With PBEsol, we obtain for KLaTi2O6 (Amm2) (-0.5% biaxial strain in the (001) plane) a theoretical bandgap of 1.86 eV.
Calculations on a 2D sheet of ReTa₄S₁₀ with r2SCAN+SOC yield a workfunction of 5.84 eV.
With PBEsol, we obtain for ordered In₀.₅Al₀.₅As₀.₇₅Sb₀.₂₅ (Pm) a polycrystalline shear wave velocity of 2.490 km s⁻¹ and a Debye temperature from elastic wave velocities of 275.7 K.
With PBE+D3(BJ), we obtain for Nb2W2SSe7 (Pm) an a of 5.777 Å, a lattice parameter b of 3.339 Å, a unit-cell edge length c of 12.54 Å, a D_calc of 7.812 g/cm3, an avg. NN distance r_NN of 2.513 Å and a ∠(a, c) of the conventional cell of 90.21 degrees.
Calculations on TiSiO4 (Cmmm) (on the lattice of GeSiO4) with SevenNet-l3i5 (machine-learned potential) yield an incompressibility of 307 GPa.
Calculations on PbNiRbO₄ (Pnma) with PBE+U yield a magnetic moment of 0.00 Bohr magnetons per atom.
Calculations on MnO₂ (P4₂nm) ((001) biaxial strain, ε = -1.5%) with PET-OMat-S (machine-learned potential) yield a mean atomic volume of 9.6 Å³/atom. In experiments on unstrained MnO2 (P42/mnm), the volume is 9.25 Å³/atom (diffraction).
With revPBE, we obtain for Li2CdPb (F-43m) a density of states N(E) averaged over approximately E_F ± 0.2 eV of 0.199 states/eV per atom.
With PBE, we obtain for SrNbO2Se (P4/mmm) (on the lattice of SrNbO2S) a theoretical bandgap of 0.00 eV.
Calculations on CuAu₄Mn₅ (Imma) with PBE yield a mean atomic volume of 15.9 Å³/atom.
With MACE-MPA-0 (machine-learned potential), we obtain for Ir₃Mo₇ (P3m1) a lowest zone-centre optic mode frequency (negative when imaginary) of -63.44 cm^-1.
With PBE, we obtain for L12 Ir₃Ta a mean atomic volume of 15.1 Å³/atom. When Ir3Ta (Pm-3m) is measured, the volume is 14.70 Å³/atom (diffraction).